Calculated properties

Task: estimate the WC result for Mn4TiNb in F-43m, no. 216 (with the lattice vectors of HfTiMn4).
Answer: net spin moment 0.36 μB/atom

Q: What does r2SCAN+rVV10 give for SnPt2Co in P4/mmm, no. 123 (remark: not the ground state)?
A: The net spin moment is 0.47 μB/atom.

Task: estimate the DFT-r2SCAN result for Mn5Ru in Cmmm (remark: doubtful: it relaxed to a cell whose proportions differ from the given one's by over 8%).
Answer: net spin moment 1.56 μB/atom

Experiment gives unstrained NbCo2Al (Fm-3m) a saturation moment per atom of 0.3375 μB.
Q: What does r2SCAN+SOC give for Heusler NbCo2Al in Fm-3m (-0.8% biaxial strain in the (001) plane)?
A: The net spin moment is 0.50 μB/atom.

Task: estimate the DFT-HSE06 result for FeSi2 in Fmmm, no. 69.
Answer: net spin moment 0.00 μB/atom

Q: What does PBEsol+SOC give for Pt9NiMn2 in P-3m1, no. 164?
A: The net spin moment is 0.76 μB/atom.

Q: What does DFT-r2SCAN give for Fe2MnS4 in C2/m, no. 12 (remark: doubtful: it relaxed to a cell whose proportions differ from the given one's by over 8%)?
A: The net spin moment is 1.00 μB/atom.

Q: What does DFT-HSE06 give for MnFeAl4 in P4/mmm?
A: The net spin moment is 0.17 μB/atom.

Task: estimate the DFT-HSE06 result for CuCeOS in P4/nmm, no. 129.
Answer: net spin moment 0.25 μB/atom

Task: estimate the MS0 result for Mn4NiCo3 in Im-3m, no. 229.
Answer: net spin moment 2.16 μB/atom

Q: What does DFT-PBEsol give for CuRb2Br3Cl in Amm2, no. 38 (remark: not the ground state)?
A: The net spin moment is 0.13 μB/atom.

Q: What does DFT-r2SCAN give for Pt5PdCo2 in I4/mmm, no. 139?
A: The net spin moment is 0.77 μB/atom.

Q: What does PBEsol+SOC give for AlMn2B2 MAB phase (+2% axial strain in the [100] direction)?
A: The net spin moment is 0.15 μB/atom.

Q: What does DFT (LDA) give for VBaO2 in R-3m, no. 166 (remark: not the ground state)?
A: The net spin moment is 0.50 μB/atom.

Q: What does DFT-r2SCAN give for PdPtFe2 in Cmmm, no. 65?
A: The net spin moment is 1.77 μB/atom.

Q: What does DFT (LDA) give for NiIr2 in P-3m1, no. 164 (+2% axial strain in the [11-20] direction)?
A: The net spin moment is 0.00 μB/atom.

Q: What does WC give for Pt8Mo2WCr in I4/mmm, no. 139?
A: The net spin moment is 0.07 μB/atom.

Q: What does DFT (LDA) give for GaNiPdSc in F-43m, no. 216 (with the lattice vectors of TiPdNiGa)?
A: The net spin moment is 0.00 μB/atom.

Task: estimate the OFR2 result for ZnCu4Er in F-43m, no. 216 (with the lattice vectors of ScCu4Zn).
Answer: net spin moment 0.45 μB/atom

Task: estimate the DFT-r2SCAN result for MnInCu2Se4 in I-42m, no. 121.
Answer: net spin moment 0.50 μB/atom

In the lab, MnCo2Al (Fm-3m) shows a net moment of 1 μB/atom (at 4.2 K, by magnetometry, on a polycrystal).
Task: estimate the PBEsol+SOC result for MnCo2Al in Fm-3m (-1.2% biaxial strain in the (111) plane).
Answer: net spin moment 1.00 μB/atom

Q: What does PBEsol+SOC give for SnRu2Ba in R-3m, no. 166?
A: The net spin moment is 0.23 μB/atom.

Q: What does DFT-HSE06 give for Na2MoBr6 in R-3?
A: The net spin moment is 0.22 μB/atom.

Q: What does DFT-PBEsol give for Co4MnSc in F-43m, no. 216?
A: The net spin moment is 1.50 μB/atom.

Q: What does DFT-PBEsol give for Co2Si in Fm-3m, no. 225 (remark: doubtful)?
A: The net spin moment is 0.17 μB/atom.

Q: What does N12 give for VGe2I6 in C2/m, no. 12?
A: The net spin moment is 0.33 μB/atom.

Task: estimate the DFT-HSE06 result for FeSb2 in I4/mcm, no. 140 (with the lattice vectors of FeBi2).
Answer: net spin moment 1.04 μB/atom

Task: estimate the rev-vdW-DF2 result for Pt6Co2FeHf3 in C2/m, no. 12.
Answer: net spin moment 0.30 μB/atom

Task: estimate the r2SCAN+rVV10 result for CrAuS2 in R-3m, no. 166 (biaxial ε∥ = -1%, (10-10) plane).
Answer: net spin moment 0.00 μB/atom

Task: estimate the DFT-HSE06 result for Ni5Pt in P-6m2, no. 187 (remark: doubtful: the cell isn't fully relaxed).
Answer: net spin moment 0.98 μB/atom

Task: estimate the DFT-PBEsol result for CdFeRhSc in I-4m2, no. 119.
Answer: net spin moment 0.43 μB/atom

Q: What does HSE12s give for CoO in Cmc21 (remark: doubtful: it relaxed to a cell whose proportions differ from the given one's by over 8%)?
A: The net spin moment is 0.00 μB/atom.